Simulation summary

r²SCAN gives HgZnSe2 [P3m1] (P3m1 order with 25% unlike pairs) an a-axis length of 4.171 Å, a c of 13.85 Å, a density of 6.746 g/cm^3 and an average nearest-neighbour interatomic distance of 2.530 Å.
SevenNet-0 (machine-learned potential) predicts that Hf₂N₂Te [P3̄m1, No. 164] has an isotropic shear modulus μ (Hill approximation) of 50.41 GPa, a VRH-averaged elastic modulus E of 135.6 GPa, a c11 of 215.0 GPa, a c12 of 132.4 GPa, a c13 of 102.4 GPa and a c33 of 213.7 GPa.
HSE06@PBE predicts that chalcopyrite MgSiN₂ (-2.25% uniaxial strain along [110]) has a theoretical minimum direct energy gap of 5.026 eV. Measurements on MgSiN2 (Pna21) find a smallest direct gap of 6.35 eV (film, optical transmittance).
revPBE gives CuPt-ordered Ga₂PAs a theoretical minimum direct energy gap of 0.818 eV. Measurements on GaP0.5As0.5 (alloy, F-43m) find a smallest direct gap of 2.04 eV (polycrystal, 1e+17 carriers per cm³, 300 K, electroreflectance).
HSE06 gives Sn₃N₄ [P31c, No. 159] a theoretical band gap of 1.57 eV. As measured, Sn3N4 (γ, spinel, Fd-3m) has a band gap of 1.55 eV.
PET-OMat-S (machine-learned potential) gives Ga₂AlBSb₄ [R3m, No. 160] an isotropic shear modulus μ (Hill approximation) of 30.21 GPa, a VRH-averaged elastic modulus E of 76.08 GPa, a c11 of 92.98 GPa, a c12 of 31.96 GPa, a c13 of 28.29 GPa and a c33 of 112.2 GPa.
PBEsol predicts that MgHgBi [F4̄3m, No. 216] has a near-Fermi-level density of states (DOS, window half-width ≈ 0.2 eV) of 0.596 states/eV per atom.
LDA gives Zn₂GaAl₃O₈ [Cm, No. 8] (+1.6% biaxial strain in the (100) plane) (remark: doubtful) an orientationally averaged effective hole mass (harmonic average) of 1.632 m_0.
PBEsol predicts that CaCdHg₆S₈ [P4̄2m, No. 111] (at 2 GPa) has a theoretical band gap of 0.41 eV.
PBEsol predicts that Mg₂TiB₆ [Cmmm, No. 65] has a density of 3.301 g/cm^3, an average nearest-neighbour interatomic distance of 1.972 Å, an a-axis length of 3.054 Å, a unit-cell edge length b of 15.86 Å, a c of 3.352 Å and an avg. NN distance at the Ti site (12 neighbors) of 2.423 Å.
PET-OMat-S (machine-learned potential) predicts that Y2ScInN4 [P2/m] (-1.6% biaxial strain in the (001) plane) has a V/N of 13.2 Å^3/atom.
PBE+D3(BJ) predicts that TaW2MoSe8 [Pmm2] (+2% biaxial strain in the (010) plane, other dimensions held) has an average nearest-neighbour interatomic distance of 2.556 Å, a minimum distance from Mo to its nearest neighbors of 2.552 Å and a largest Mo–ligand distance in the first coordination shell of 2.558 Å.